Simulation summary

Cd3S4Zn (P-43m, cubic)
functional: DFT (PBEsol)
mean atomic volume: 23.3 Å3/atom

Se2SnZn (R-3m, rhombohedral)
functional: PET-MAD-S 1.6 (machine-learned potential)
single-crystal elastic constant C44: 25.35 GPa
Poisson's ratio ν_H in the Hill approximation: 0.339
longitudinal acoustic velocity (polycrystalline average): 3.866 km/s
isotropic aggregate V_S: 1.910 km/s
θ_D from the mean sound velocity: 225.6 K

Fe2Ni5Pt (P4/mmm, tetragonal)
functional: AM05
enthalpy of formation: -0.11 eV per atom

Hf3SSe5 (R3, rhombohedral), +0.5% equibiaxial strain in (0001)
functional: r2SCAN+D3(BJ)
calculated direct band gap: 1.596 eV

Mo2Ni (Fm-3m, cubic), at a pressure of 3 GPa
functional: r2SCAN meta-GGA
mean atomic volume: 15.4 Å3/atom

Ga2SeTe (R3m, rhombohedral), +2.25% uniaxial strain parallel to [1-100]
functional: PET-OMat-S+D3(BJ) (machine-learned potential)
elastic strain energy: 2.867 meV per atom
longitudinal stress in uniaxial tension (+) or compression (−): 1.512 GPa

Hg6S3Se2Te (P3m1, trigonal)
functional: DFT (PBEsol)
remark: doubtful: it includes the strain energy of another functional's geometry
enthalpy of formation: -0.18 eV per atom

beryllium dibromide (P3121, trigonal)
functional: DFT (PBE)
density: 3.482 g cm⁻³
mean nearest-neighbour distance: 2.209 Å
unit-cell parameter a: 6.256 Å
c-axis length: 7.127 Å
average of the 2 shortest interatomic distances from the Br site: 2.218 Å
expt.: BeBr2 (orthorhombic, Ibam): density = 3.465 g/cm³ (298 K)

GeTiW (P-62m, hexagonal)
functional: revPBE
density of states N(E) averaged over approximately E_F ± 0.2 eV: 0.854 states/eV per atom

Co4MnNi3 (P-4m2, tetragonal), +1.5% equibiaxial strain in (100)
functional: DFT (PBEsol)
c-axis length: 7.008 Å
density: 9.024 g cm⁻³
mean nearest-neighbour distance: 2.427 Å
distance from manganese to the closest atom in its first coordination shell: 2.476 Å
maximum distance from Mn to its first-shell neighbors: 2.556 Å
lattice strain perpendicular to the (100) planes: -1.742 %

MgO3Zn2 (Cm, monoclinic), -1% equibiaxial strain in (001)
functional: DFT-LDA
hole conductivity effective mass (directional harmonic mean): 0.695 mₑ

B2 YZn (Pm-3m), -2% biaxial strain in the (111) plane
functional: DFT (PBEsol)
mean atomic volume: 21.2 Å3/atom
expt.: unstrained YZn (Pm-3m): volume = 22.56 Å³/atom (diffraction)

Fe3Na4O6Tl2 (C2/c, monoclinic)
functional: r2SCAN meta-GGA
net magnetization: 0.00 μB/atom

FeCoPtNi (Pm)
functional: PET-OMat-S (machine-learned potential)
bulk modulus B_0: 171 GPa

KNaCr2Se4 (C2/m), spins ferromagnetic
functional: WC
maximum spin magnetic moment on a single atom: 2.752 Bohr magnetons

TiSi3O8 (P-4m2), Pmm2 order
functional: DFT (PBEsol)
mean atomic volume: 18.7 Å3/atom

GeSi3 (P-4m2)
functional: AM05
mean atomic volume: 21.0 Å3/atom

ClMg2P (P3m1, trigonal)
functional: SCAN
mean atomic volume: 21.4 Å3/atom

B2 AuMg
functional: DFT (PBEsol)
density of states N(E) averaged over approximately E_F ± 0.4 eV: 0.277 states/eV per atom
maximum zone-centre vibrational frequency of the computational cell: 263.5 cm^-1

GeO4Sn (Cmmm, orthorhombic), -1.5% uniaxial strain parallel to [001]
functional: DFT (PBEsol)
mean atomic volume: 10.7 Å3/atom

HfO6Sr2Ti (P4/mmm, tetragonal), +0.5% uniaxial strain parallel to [100]
functional: DFT (PBEsol)
mean atomic volume: 12.8 Å3/atom

BaO6SrZr2 (Amm2, orthorhombic), +1.5% equibiaxial strain in (100)
functional: MACE-MPA-0 (machine-learned potential)
mean atomic volume: 15.5 Å3/atom

I2SSr2 (Ibam, orthorhombic)
functional: MACE-MPA-0 (machine-learned potential)
remark: without LO-TO splitting
ω_max(Γ): 278 cm^-1

titanium orthosilicate (C2, monoclinic)
functional: MACE-MPA-0+D3(BJ) (machine-learned potential)
minimum optical phonon frequency ω_min at the Γ point (imaginary modes negative): 18.94 cm^-1

CdHg4Se5 (Imm2, orthorhombic)
functional: SevenNet-l3i5 (machine-learned potential)
enthalpy of formation: -0.29 eV per atom

BiC2Nb (P3m1, trigonal)
functional: PBE+D3(BJ)
enthalpy of formation: 0.74 eV per atom

Cs2Pb2Cl3Br3 (P-4m2), at 1 GPa
functional: r2SCAN meta-GGA
electron effective mass: 0.24 mₑ

GeSi2 (P3m1, trigonal)
functional: HSE06 hybrid DFT
calculated band-gap energy: 0.74 eV

cubic triiron tetraoxide
functional: DFT (PBEsol)
density of states N(E) averaged over approximately E_F ± 0.4 eV: 0.485 states/eV per atom
spin polarization ratio near the Fermi energy: -67.99 %
maximum spin magnetic moment on a single atom: 3.478 Bohr magnetons
expt.: ordered moment = 3.82 μB (single crystal, for Fe, 298 K, A (tetrahedral) site, 1.2% Ti, room temperature uncertain)

MoW (Cmmm, orthorhombic), uniaxial ε_[001] = +1.6%, ε_⊥ = 0
functional: AM05
remark: without LO-TO splitting
ω_max(Γ): 243 cm^-1

FeGaLa2O6 (R-3, rhombohedral)
functional: r2SCAN meta-GGA
net magnetization: 0.50 μB/atom

Co4Fe9Mn3 (Pmmm, orthorhombic)
functional: MEAM (force field)
bulk modulus B_0: 186 GPa